Simulation summary

When Al2 B2 Cd1 O7 [R32, #155] is calculated with r2SCAN+rVV10, the volume per atom is 12.7 Å^3/atom.
We ran r2SCAN on Ta2CTe2 [P-3m1] and found that its volume per atom is 20.5 Å^3/atom.
When B6 Ni12 Ra1 [Cmcm, #63] is calculated with r2SCAN, the volume per atom is 10.8 Å^3/atom.
We ran r2SCAN+rVV10 on I2 Li4 Te1 [R-3m, #166] and found that its volume per atom is 28.0 Å^3/atom.
When B4 Ba1 Ru4 [P42/n, #86] is calculated with r2SCAN, the volume per atom is 13.1 Å^3/atom.
When As2 Ba1 Rh5 Zr1 [P4/mmm, #123] is calculated with PBE, the volume per atom is 18.7 Å^3/atom.
We ran r2SCAN+rVV10 on As2 Be1 Ga2 I2 [P-421m, #113] and found that its volume per atom is 26.3 Å^3/atom.
When F1 I1 Te1 Th1 [P21/m, #11] is calculated with r2SCAN+D4, the volume per atom is 27.7 Å^3/atom.
We ran PBE on La2AlGe [Pmmn] and found that its volume per atom is 28.1 Å^3/atom.
We ran optB86b-vdW on I2 La3 Pt1 Te1 [R3m, #160] and found that its volume per atom is 34.6 Å^3/atom.
When Br1 Cl1 Zr1 [P-3m1, #164] is calculated with HSE06+D3, the volume per atom is 21.9 Å^3/atom.
When B2 C1 Ir2 Pa1 [I4/mmm, #139] is calculated with r2SCAN, the volume per atom is 12.5 Å^3/atom.
When Ba3 Se3 Te2 Y1 [P63/mcm, #193] is calculated with r2SCAN+rVV10, the volume per atom is 32.4 Å^3/atom.
We ran r2SCAN on Li2 O2 Pd1 [Immm, #71] and found that its volume per atom is 10.3 Å^3/atom. In the lab, Li2 O2 Pd1 (Immm) shows a volume of 10.41 Å³/atom (diffraction).
When Cu1 Ga1 Mg2 Se4 [I-42m, #121] is calculated with r2SCAN+rVV10, the volume per atom is 23.7 Å^3/atom.
We ran r2SCAN on Ga4 Pd1 [Im-3m, #229] and found that its volume per atom is 19.4 Å^3/atom.